Computed values

crystal  symmetry  system  theory  computed electronic band gap [eV]  experiment
FrCsPb2F6  Fm-3m, No. 225  -0.8% biaxial strain in the (111) plane  PBEsol  2.58  -
Mo2RhAg  Pmmm, No. 47  on the lattice of Mo2RhNi  HSE06  0.00  -
BaGeF4  Amm2  -  HSE06  4.98  -
zinc-blende CdS  F-43m  +1.5% shear strain between [110] and [001]  evGW@r²SCAN  2.46  unstrained CdS (sphalerite, F-43m): band gap = 2.4 eV
LaCu2BiO2Se2  P4mm  +1.5% biaxial strain in the (100) plane, other dimensions held  r2SCAN  0.25  -
CrB-type niobium monoboride  -  +0.8% biaxial strain in the (001) plane  PBEsol  0.00  unstrained NbB (B_f, Cmcm): band gap = 0 eV (a metal, no gap)
Ca2AlF8  C2/m, No. 12  -  HSE06  0.00  -
ScGe (scandium monogermanide)  Cmcm, No. 63  +3% shear strain between [001] and [100]  HSE06  0.00  -
Nb4C3N  P4/mmm, No. 123  -  HSE06  0.00  -
In5P4As  Imm2  -  r2SCAN  0.79  -
InGa4As5  I-4m2, No. 119  -  HSE06  1.08  Ga0.8In0.2As (alloy, F-43m): band gap = 1.13 eV (film, 300 K, direct; epitaxial single crystal on (100) GaAs, n = 1e17-1e18 cm-3, electroreflectance)
TiMoC  Cm, No. 8  -  OFR2  0.00  -
GaB  R3m  -  MS-PBEl  0.00  -
Sr2Ru4Si2AsP  Amm2, No. 38  -  mBEEF  0.00  -
MgAl4As4Se  R3m  -  optB88-vdW  1.47  -
PbSi3Ge8  P1, No. 1  -  HSE06  0.66  -
stannite Cu2CdGeSe4  I-42m  -  GW (G0W0 from r²SCAN)  0.31  optical gap = 1.2 eV (taken as a direct gap, at 300 K, from a Tauc plot of absorption, on a single crystal)
La2GeMoO8  I-4, No. 82  +0.8% biaxial strain in the (001) plane  HSE06  3.91  -
Pb2Zn2SSe3  R3m  -  HISS+SOC  1.03  -
alpha-zinc pyrovanadate  C2/c, No. 15  -  LDA  2.39  -
Sn3GeS2Se6  P3m1, No. 156  +1.6% biaxial strain in the (0001) plane, other dimensions held  r²SCANh  0.85  -
SiSn  P-6m2  -0.8% biaxial strain in the (0001) plane  rSCAN  0.38  -
TiTaNi2Al4  Pmm2, No. 25  -3% uniaxial strain along [001]  HSE06  0.00  -
WMoIrRu  Pmmm, No. 47  -  r²SCAN+SOC  0.00  -